Q: What does DFT-r2SCAN give for MgCd5S6 (space group R3) (same cell size and shape as MgCd5Se6)?
A: The calculated energy gap is 1.60 eV.

Task: estimate the MACE-MPA-0 (machine-learned potential) result for Ba2Ca4HfO8 (space group I4/mmm).
Answer: Θ_D (elastic) 394.0 K

Task: estimate the DFT-r2SCAN result for TaNi2Ag (space group P4/mmm).
Answer: density of states N(E) averaged over approximately E_F ± 0.2 eV 0.879 states/eV per atom and average v_F 2.786 10⁵ m/s

Task: estimate the MACE-MPA-0 (machine-learned potential) result for HfZrTa2N4 (space group Pmm2) (remark: without LO-TO splitting).
Answer: highest-frequency Γ mode without LO–TO splitting 604 cm^-1

Task: estimate the GAM result for Ti3NbN4 (space group Pm-3m).
Answer: lowest zone-center optical phonon frequency (negative if imaginary) 163.6 cm^-1

Q: What does DFT-PBEsol give for TiAl3 (space group Pmmm)?
A: The mean atomic volume is 16.0 Å^3/atom.

Task: estimate the DFT-HSE06 result for BaSrAsBr (space group R3m) (remark: doubtful).
Answer: electron effective mass m* 0.27 m0

Q: What does DFT-r2SCAN give for Ti3Au (space group P4/mmm) (biaxial ε_∥ = +1%, (001) plane)?
A: The mean atomic volume is 17.1 Å^3/atom.
In experiments on unstrained Ti3Au (Pm-3m), the volume is 17.83 Å³/atom (diffraction).

Task: estimate the DFT (LDA) result for Ti2Rh (space group Fd-3m).
Answer: mean atomic volume 14.3 Å^3/atom

Q: What does DFT-PBEsol give for rhombohedral BaTiO3 (space group R3m) (+1% biaxial strain in the (10-10) plane)?
A: The calculated energy gap is 2.23 eV.
Experiment gives unstrained BaTiO3 (tetragonal, P4mm) a band gap of 3.2 eV.

Q: What does SevenNet-l3i5 (machine-learned potential) give for Mg2Sn2GeO8 (space group C2)?
A: The polycrystalline transverse sound velocity is 3.168 km/s and the Θ_D (elastic) is 458.7 K.

Q: What does DFT-r2SCAN give for Sr2CuZn (space group R3m) (same cell size and shape as Sr2PtZn)?
A: The density of states N(E) averaged over approximately E_F ± 0.2 eV is 0.673 states/eV per atom and the average v_F is 5.224 10⁵ m/s.